Sm2InGe2 (P4/mbm): theory against experiment

### Volume
| source | value | notes |
|---|---|---|
| r2SCAN+rVV10 | 23.46 Å³/atom | calculated |
| r2SCAN | 23.86 Å³/atom | calculated |
| lab | 23.23 Å³/atom | 120 K, diffraction |